First-principles data

DFT-LDA predicts that TlMgCl3 (P63/mmc) (remark: doubtful: it includes the strain energy of another functional's geometry) has a formation energy of -1.63 eV/atom.
GGA-PBE predicts that HfIr3 (Pm-3m) (remark: doubtful: it includes the strain energy of another functional's geometry) has a formation energy of -0.78 eV/atom.
r²SCAN+rVV10 predicts that In₂Ga₃AlAs₆ (Cm) (remark: doubtful: it includes the strain energy of another functional's geometry) has a formation energy of -0.42 eV/atom.
GGA-PBEsol gives SbSI (P2₁/m) a formation energy of -0.43 eV/atom. In the lab, SbSI (phase not stated) shows a formation enthalpy of -25.4 kcal/mol (vapour pressure measurement).
PET-OMat-S (machine-learned potential) predicts that Na₃LiScNbN₄ (Pm) has a formation energy of -0.66 eV/atom.
PBE+D3(BJ) predicts that YNbSe4 (P2/m) has a formation energy of -1.11 eV/atom.
MS2 predicts that CuNiCo₄S₈ (F4̄3m) (remark: doubtful: it includes the strain energy of another functional's geometry) has a formation energy of -0.57 eV/atom.
r²SCAN gives Ge₂Bi₂Te₅ (Cm) (remark: doubtful: it includes the strain energy of another functional's geometry) a formation energy of -0.09 eV/atom. As measured, Ge2Bi2Te5 (P-3m1) has a formation enthalpy of -210 kJ/mol (powder, 298 K, EMF of concentration cells).
DFT-LDA gives a freestanding sheet of MnBi₂S₄ (R3̄m) (1 ML) (remark: doubtful: it includes the strain energy of another functional's geometry) a formation energy of -0.39 eV/atom.
r²SCAN+rVV10 predicts that GaAl₃B₂As₅P (Cm) (remark: doubtful: it includes the strain energy of another functional's geometry) has a formation energy of -0.25 eV/atom.
MACE-MPA-0+D3(BJ) (machine-learned potential) gives YGaAlN₃ (P2₁) a formation energy of -1.26 eV/atom.
PBE+D3(BJ) predicts that NbWSe₃S (Cm) has a formation energy of -0.78 eV/atom.
MACE-MPA-0 (machine-learned potential) gives CuInSn₂O₆ (R3) a formation energy of -1.50 eV/atom.
GGA-PBEsol predicts that SiGe₂C₂ (Cm) (remark: doubtful: it includes the strain energy of another functional's geometry) has a formation energy of 0.77 eV/atom.
rev-vdW-DF2 predicts that Pb3SiC2 (P3m1) has a formation energy of 0.79 eV/atom.
WC gives Cd6Mg5HgS6Te6 (P31m) (remark: doubtful: it includes the strain energy of another functional's geometry) a formation energy of -0.66 eV/atom.
vdW-DF-C09 gives LuGaB4 (Cmmm) (remark: doubtful: it includes the strain energy of another functional's geometry) a formation energy of -0.36 eV/atom.
SCAN predicts that ordered Ta₀.₇₅Nb₀.₂₅NO (Cm) (remark: doubtful: it includes the strain energy of another functional's geometry) has a formation energy of -2.04 eV/atom.
GGA-PBEsol gives In2SbAs (Cm) a formation energy of -0.13 eV/atom.
r²SCAN predicts that OsSbS (P2₁/c) (remark: doubtful: it includes the strain energy of another functional's geometry) has a formation energy of -0.35 eV/atom.
rVV10 predicts that ordered BiSbS₀.₅Se₂.₅ (C2/m) (remark: doubtful: it includes the strain energy of another functional's geometry) has a formation energy of -0.31 eV/atom.
r²SCAN predicts that ordered Ga₀.₅Al₀.₅Sb₀.₇₅As₀.₂₅ (Pm) (remark: doubtful: it includes the strain energy of another functional's geometry) has a formation energy of -0.29 eV/atom.
GGA-PBEsol predicts that TiSnS₄ (Imma) has a formation energy of -0.82 eV/atom.
GGA-PBEsol predicts that HfMoNi2Si8 (P2/m) has a formation energy of -0.32 eV/atom.